- Na-Ag-Ga compound Na₃Ag₃Ga₈ (Immm): r²SCAN volume per atom 19 Å³/atom
- B2 BeRh: GGA-PBEsol volume per atom 10 Å³/atom
- La2SeCl2 (R-3m): r²SCAN+D4 volume per atom 30 Å³/atom
- Bi2(SeO3)3 (P21/c): r²SCAN+rVV10 volume per atom 15 Å³/atom; vs measured: volume = 15.25 Å³/atom (293 K, diffraction)
- Mg-Ru-Sn compound Mg₂RuSn (Fm3̄m): r²SCAN volume per atom 18 Å³/atom
- RbNaTa2O6 (Fm-3m): r²SCAN+rVV10 volume per atom 13 Å³/atom
- MgB4 (Pnma): HSE volume per atom 9 Å³/atom; vs measured: volume = 9.04 Å³/atom (diffraction)
- hafnium iron germanide HfFe₆Ge₆ (P6/mmm): r²SCAN volume per atom 14 Å³/atom; vs measured: volume = 13.47 Å³/atom (diffraction)
- MnMoN2 (Pbcm): r²SCAN volume per atom 10 Å³/atom
- Sc-Co-Zn compound Sc₂CoZn (P4/mmm): r²SCAN volume per atom 17 Å³/atom
- zirconium titanium oxide Zr₂TiO₆ (P4₂/mnm): r²SCAN volume per atom 12 Å³/atom
- europium gadolinium aluminum oxide EuGdAlO₄ (I4mm): r²SCAN volume per atom 12 Å³/atom
- lutetium telluride Lu₂Te₃ (Fddd): HSEsol volume per atom 32 Å³/atom
- BaPbB₂O₆ (R3̄): r²SCANh volume per atom 14 Å³/atom
- TaMo3Ga2C2 (P3m1): r²SCAN volume per atom 14 Å³/atom
- TbAuBi2 (P4/nmm): r²SCAN volume per atom 26 Å³/atom
- YNiZn (P-62m): r²SCAN volume per atom 18 Å³/atom
- Nb4CrSi3 (I4/mcm): r²SCAN volume per atom 15 Å³/atom
- In2SnTe (I-42d): HSEsol volume per atom 35 Å³/atom
- BeMgGe₂As₄ (I4̄): B3LYP volume per atom 23 Å³/atom
- In₃AsP₂ (Imm2): r²SCAN+rVV10 volume per atom 26 Å³/atom
- Pm-Er compound Pm₃Er (P6₃/mmc): GGA-PBEsol volume per atom 32 Å³/atom
- bismuth titanium niobium oxide Bi₃TiNbO₉ (P2₁): r²SCAN+rVV10 volume per atom 13 Å³/atom
- mercury cadmium sulfide Hg₂CdS₃ (Cc): HSE volume per atom 26 Å³/atom
- potassium copper sulfide KCuS (Pnma): HSE volume per atom 30 Å³/atom
- antiperovskite ZnMn₃N: r²SCAN volume per atom 12 Å³/atom; vs measured: volume = 11.88 Å³/atom (diffraction)
- Th-Cu-Al compound Th₂Cu₅Al₅ (Pmmm): r²SCAN volume per atom 17 Å³/atom
- Hf2Pd (I4/mmm): r²SCAN+rVV10 volume per atom 19 Å³/atom; vs measured: volume = 19.48 Å³/atom (diffraction)
- Pb2IClF2 (P4/nmm): r²SCAN+rVV10 volume per atom 23 Å³/atom
- lanthanum yttrium germanide LaY₂Ge₄ (Immm): r²SCAN volume per atom 23 Å³/atom
- ZnCd₂Se₂S (Cmc2₁): r²SCAN volume per atom 25 Å³/atom
- LiZnBO3 (Cc): r²SCANh volume per atom 10 Å³/atom